| Crystal | Space group | Case | experiment | Method | Remark | Result |
|---|---|---|---|---|---|---|
| L12 Fe3Ge | - | +3% biaxial strain in (001), no Poisson relaxation | unstrained Fe3Ge (cubic L1_2 (ε1), Pm-3m): saturation moment per atom = 1.65 μB (0 K) | LDA | - | net magnetic moment μ 1.61 Bohr magnetons per atom |
| cubic AgBC4N4 | P-43m, #215 | - | - | r2SCAN | - | strong optical absorption onset E_onset at 10 μm⁻¹ 4.573 eV; power reflection coefficient at 589 nm 6.584 %; n(589 nm) 1.690; k at 589 nm 0.000; n(193 nm) 1.595; k at 193 nm 0.006 |
| monoclinic BiBr3 | P21/c, #14 | +0.5% uniaxial strain parallel to [010] | - | rev-vdW-DF2 | doubtful | harmonic average of the effective mass of holes over crystal directions 2.793 m_e |
| beta-V2O5 | - | +3% uniaxial strain parallel to [010] | unstrained V2O5 (Pmmn): volume = 12.91 Å³/atom (diffraction) | rev-vdW-DF2 | - | cell volume per atom 11.5 Å^3/atom |
| rhombohedral Mg3IrO6 | R-3, #148 | (0001) biaxial strain, ε = +1% | - | PBEsol | - | power reflection coefficient at 589 nm 31.28 %; n(589 nm) 1.551; k at 589 nm 1.587; n(193 nm) 1.912; k at 193 nm 1.314 |
| orthorhombic Co3Ni3GeSi5 | Pmm2, #25 | - | - | PET-OMat-S (machine-learned potential) | - | B_0 172 GPa |
| La2Pd3CuSi4 | P-4m2 | - | - | PET-OMAD-S (machine-learned potential) | without LO-TO splitting | highest Γ-point phonon frequency 309 cm^-1 |
| orthorhombic AgC2N3 | Cmcm, #63 | -1% uniaxial strain parallel to [001] | - | HSE06 | - | calculated direct band gap 4.577 eV |
| hexagonal Nb6NiBi2 | P-62m, #189 | - | - | PET-OMat-S (machine-learned potential) | - | enthalpy of formation 0.12 eV atom⁻¹ |
| orthorhombic Fe5Pt4Ni | Pmmm, #47 | (001) biaxial strain, ε = +3.6% | - | EAM (force field) | - | E_strain 27.32 meV per atom; average in-plane normal stress (+ tensile, − compressive) 9.770 GPa |
| orthorhombic TiNiSi3 | Cmmm, #65 | constrained to the ZrNiSi3 lattice | - | BEEF-vdW | - | DOS within ~0.2 eV of E_F 0.322 states/eV per atom |
| trigonal BaTiSe3 | P3m1, #156 | - | - | PBEsol | doubtful | static relative permittivity 25.1 |
| tetragonal CBrN | P4/nmm, #129 | pressure: 0.5 GPa | - | HSE06+D3 | - | volume change -7.696 % |
| monoclinic SnFBr | P21/m, #11 | - | - | HSE06 | - | calculated energy gap 2.85 eV |
| tetragonal Cs4RbAuO2S | P4/mmm, #123 | - | - | SevenNet-0 (machine-learned potential) | without LO-TO splitting | highest Γ-point phonon frequency 553 cm^-1 |
| hexagonal Y2HfTiZn12 | P-6m2, #187 | - | - | r2SCAN | - | power reflection coefficient at 589 nm 54.94 %; n(589 nm) 2.616; k at 589 nm 3.186; n(193 nm) 1.226; k at 193 nm 2.432 |